Simulation summary

crystal & space group & case & expt. & functional & remark & result \\
\hline
(11-20) trigonal AlAs$_{3}$GaIn surface & P3m1 & 6.2 Å thick film & - & SCAN & doubtful: it includes the strain energy of another functional's geometry & specific surface energy 0.71 J/m2 \\
monoclinic LaS$_{3}$Y & P2$_{1}$/m & As dopant on a S site (5-fold site), 1/24 substitution & - & r²SCAN & - & net spin magnetisation per cell 1 μB; maximum local spin moment 0.477 μB \\
(110) monoclinic Mo$_{4}$Ta$_{4}$W$_{3}$ surface & C2/m & 13.3 Å thick film & - & r²SCAN+SOC & - & electronic DOS in a window of about ±0.2 eV centered on the Fermi energy 0.652 states/eV per atom \\
orthorhombic Bi$_{2}$CaO$_{4}$ & Fdd2 & - & - & HSE & doubtful: it includes the strain energy of another functional's geometry & heat of formation -1.59 eV atom⁻¹ \\
(100) orthorhombic Cd$_{3}$Hg$_{2}$S$_{4}$Te surface & Imm2 & 8.5 Å thick film & - & GGA-PBEsol & - & electron affinity (EA) 4.54 eV \\
monoclinic MgS$_{3}$Se$_{3}$Zn$_{5}$ & Cm & Au dopant on a Zn site (site 4 of 5), 1/15 substitution & - & r²SCAN+D3(BJ)-ATM & - & substitution energy 2.78 eV \\
TaNbP4 & P-1 & - & - & r²SCAN & - & mean atomic volume 16.0 Å^3/atom \\
β-O$_{2}$Pb & - & - & volume 13.88 Å³/atom (diffraction) & GGA-PBEsol & - & mean atomic volume 14.2 Å^3/atom \\
orthorhombic Sb$_{3}$Sc$_{4}$Te & Cmmm & - & - & PET-OMat-S (machine-learned potential) & - & mean atomic volume 25.5 Å^3/atom \\
Cd5ZnSe2Te4 & P3m1 & neutral Se vacancy (site 1 of 2), 48-atom cell & - & HLE17 & - & calculated width of the largest electronic gap close to E$_{F}$ 1.049 eV; calculated electronic gap between occupied and empty levels 1.049 eV \\
(11-20) rhombohedral CZr$_{2}$ surface & R-3m & 6.6 Å thick film & - & GGA-PBEsol & - & work function Φ 3.09 eV \\
Cd8S2O3SeTe2 & Pmm2 & - & - & r²SCAN & - & heat of formation -0.76 eV atom⁻¹ \\
cubic P$_{12}$Ru$_{4}$Y & Im-3 & - & - & DFT-LDA & doubtful: it includes the strain energy of another functional's geometry & heat of formation -0.74 eV atom⁻¹ \\
tetragonal Fe$_{8}$Ir & I4/mmm & - & - & HSE & - & calculated bandgap energy 0.00 eV \\
(100) tetragonal F$_{2}$HTl surface & I4/mcm & 14.6 Å thick film & - & HSE & - & ionisation energy 7.76 eV \\
monoclinic Ir$_{2}$La$_{4}$Rh & C2/m & - & - & r²SCAN & - & a 14.45 Å; b-axis lattice constant 4.360 Å; cell length c 7.404 Å; crystallographic density D$_{x}$ 8.643 g/cc; average nearest-neighbor distance 2.856 Å; lattice angle β of the conventional cell 120.8 ° \\